Calculated properties

[PBEsol+D3(BJ)] As2 Ga3 P1(010) surface in Cc, 11.8 Å thick film: ionization potential = 5.0 eV
[DFT-HSE06] In2 O1 Y4 in P2₁/m, P(O) center, site fraction 1/4: density of states within about 0.4 eV of the Fermi level = 0.465 states/eV per atom
[TM] half-Heusler MnPtSn in F-43m: density of states within about 0.4 eV of the Fermi level = 0.589 states/eV per atom, spin polarisation near the Fermi level = -16.68 %, largest spin moment on one atom = 3.785 μB [measured: ordered moment = 3.52 μB (cubic half-Heusler, for Mn, 2 K, powder neutron diffraction)]
[DFT-PBEsol] C3 Ge8 Si5 in Cm, Ge(C)⁰ center (site 1 of 3), relative to the pure elements, supercell of 48 atoms: formation energy = -1.8 eV
[SevenNet-l3i5+D3(BJ) (machine-learned potential)] orthorhombic perovskite scandium orthoaluminate, Ba(Sc) center, site fraction 1/8: substitution energy = 5.5 eV
[DFT-PBEsol] Al5 Cu4 Fe2 In3 in C2: magnetic moment = 0.1 μB/atom
[HSEsol] Co1 Mo2 Ru1 Ta4 in R3̄m, W(Mo) center, site fraction 1/8: density of states within about 0.4 eV of the Fermi level = 0.288 states/eV per atom, spin polarisation near the Fermi level = 23.87 %, net spin moment of the cell = 5.271 μB, largest spin moment on one atom = 1.830 μB
[DFT-PBEsol] Ca2 Ge1 Mg2 Si1 in Imma: formation energy = -0.5 eV/atom
[DFT-r2SCAN] MoSi2-type Cr₂Al, Au(Cr) center, site fraction 1/18: lattice constant a = 2.928 Å, lattice constant c = 8.782 Å, mean distance from the doped site to its 4 nearest neighbours = 2.533 Å, change in volume per atom = 1.633 %
[HSEsol] Nb2 Ni1 in I4/mcm: density of states within about 0.2 eV of the Fermi level = 0.869 states/eV per atom
[RPA@r2SCAN] Mo2 N3 Nb1 in P6₃22: energy of mixing from MoN and NbN in the P63/mmc structure = -12.69 meV/atom
[DFT-r2SCAN] Sc3Rh2Al in P4/mmm, (110) surface, 9.1 Å film: surface energy = 1.6 J/m2
[DFT (LDA)] zinc orthosilicate(100) surface in I4̄2m, 11.8 Å thick film: ionization potential = 8.0 eV
[DFT-r2SCAN] In2Ga3P3As2 in Cm, Cd substituting for Ga (site 2 of 3), 1 in 9: lattice constant a = 7.025 Å, lattice constant b = 4.059 Å, lattice constant c = 16.77 Å, mean distance from the doped site to its 4 nearest neighbours = 2.571 Å, change in volume per atom = 1.072 %
[r2SCAN+D3(BJ)-ATM] ordered GaSe₀.₇₅S₀.₂₅ in P6̄m2: theoretical widest gap near the Fermi level = 1.371 eV, theoretical gap between filled and empty levels = 1.371 eV
[HSE06+BSE] Ge1 Hf3 O8 in P2: binding energy of the lowest direct exciton = 0.689 eV, reflectance at 589 nm = 12.76 %, refractive index at 589 nm = 2.111